Calculated properties

rock-salt BaO (space group Fm-3m), at 3 GPa; rigid-ion Morse (force field); volume: 20 Å³ per atom
hexagonal GaInO₃, -0.8% uniaxial strain parallel to [0001]; PBEsol; volume: 12 Å³ per atom; vs experiment: unstrained GaInO3 (P63/mmc): volume 11.42 Å³/atom (diffraction)